* hexagonal BaGaPt2 (P63/mmc, No. 194): r2SCAN E_form -0.84 eV per atom
* tetragonal Br3CdCs2I (I4mm, No. 107): HSE06 theoretical minimum direct energy gap 3.38 eV
* BeB3O5F (Pc), start: r²SCAN: GW (G0W0 from r²SCAN) theoretical band gap 11.36 eV
* tetragonal Ba4C2CuNaO10 (I-42m, No. 121): HSE06 theoretical band gap 2.86 eV
* LuTa2B6 (P6/mmm): PBE volume per atom 9.7 Å^3/atom
* rhombohedral Cr2MgMn2Se6 (R-3, No. 148): r2SCAN theoretical minimum direct energy gap 1.26 eV
* zinc-blende BeS: diffusion Monte Carlo on cohesion (with LDA's fixed nodes, against r²SCAN) DMC correction to the cohesive energy -0.20 eV per atom
* orthorhombic Cs2PtTe2 (Cmcm, No. 63): optB86b-vdW volume per atom 37.6 Å^3/atom
* PbSnO3 (R-3): r2SCAN magnetic moment per atom 0.00 Bohr magnetons per atom
* tetragonal BaGa2Mg2N4 (P4/m, No. 83): r2SCAN bulk modulus K 128 GPa
* orthorhombic As2Rb2Si (Ibam, No. 72): PBE volume per atom 33.5 Å^3/atom
* tetragonal MnS (P4/nmm, No. 129): PBE largest atomic magnetic moment 3.37 μ_B, saturation magnetisation μ_0M_s 0.00 T, E(lowest non-FM order) − E(FM) -308 meV per magnetic atom; vs expt.: MnS (α, Fm-3m): ordered moment 5 μB (for Mn, low temperature, neutron diffraction)
* K3AcBr6 (R3): r²SCAN0 theoretical band gap 6.85 eV
* D019 Mn3Ga (P63/mmc): r2SCAN largest atomic magnetic moment 3.76 μ_B, saturation magnetisation μ_0M_s 0.77 T, absolute value of the spin polarization at E_F 5 %, E(lowest non-FM order) − E(FM) -94 meV per magnetic atom; vs expt.: ordered moment 2.4 μB (D0_19, for Mn); Mn3Ga (D0_19, P63/mmc): saturation magnetisation 0.0591 T (300 K, sputtered film on Ru (0001))
* tetragonal Gd2S3 (I-42d, No. 122): r2SCAN volume per atom 22.3 Å^3/atom; vs expt.: Gd2S3 (Pnma): volume 22.06 Å³/atom (293 K, diffraction)
* BaCdTe2 (I-42d): r²SCAN+rVV10 magnetic moment per atom 0.00 Bohr magnetons per atom
* cubic BiIrZr (F-43m, No. 216): r²SCAN+rVV10 density 12.35 g/cm³, atomization energy per atom 6.15 eV per atom
* RuIrVO6 (P42nm): r2SCAN magnetic moment per atom 0.22 Bohr magnetons per atom
* orthorhombic Ag2BiLiNiO5 (Cmcm, No. 63): r²SCAN+U density 7.00 g/cm³, formation energy ΔE_cp relative to the most competing phases 9 meV atom⁻¹
* double perovskite Ba2O6SbY (Fm-3m, No. 225): TASK theoretical band gap 5.42 eV
* monoclinic AlCuN3P (Cc, No. 9): r²SCANh magnetic moment per atom 0.00 Bohr magnetons per atom
* B20 CoSi (P213, No. 198): LDA density 7.02 g/cm³, density of states at the Fermi energy 0.15 per eV per atom; vs expt.: density 6.571 g/cm³ (FeSi type, X-ray)
* orthorhombic F6RbScZn (Imma, No. 74), non-spin-polarized: r2SCAN volume per atom 16.6 Å^3/atom
* K2NaTlBi2 (Ibam): HSE06 theoretical band gap 0.08 eV
* tetragonal Na2O (P4/nmm, No. 129): r2SCAN density 2.52 g/cm³, atomization energy per atom 2.91 eV per atom; vs expt.: Na2O (Fm-3m): density 2.39 g/cm³ (298 K); Na2O (antifluorite, Fm-3m): cohesive energy 210.8 kcal/mol
* monoclinic Cl2Cr2Cu2O7 (C2, No. 5): r2SCAN volume per atom 16.5 Å^3/atom
* hexagonal AlC3Mn2Ti2 (P63/mmc, No. 194): r2SCAN theoretical band gap 0.00 eV
* triclinic Ag2S11Se7 (P1, No. 1): PBE E_form 0.03 eV per atom
* monoclinic HgO2Tl2 (C2/m, No. 12): HSE06 theoretical minimum direct energy gap 2.12 eV
* monoclinic Cr2O3 (C2/c, No. 15): r²SCAN+U volume per atom 10.1 Å^3/atom; vs expt.: Cr2O3 (R-3c): volume 9.64 Å³/atom (diffraction)
* pyrochlore Cd2O7Os2: r2SCAN E_form -1.24 eV per atom
* orthorhombic HfLiO3Rb (Cmcm, No. 63): r²SCANh theoretical minimum direct energy gap 5.96 eV, density 6.02 g/cm³, formation energy ΔE_cp relative to the most competing phases 69 meV atom⁻¹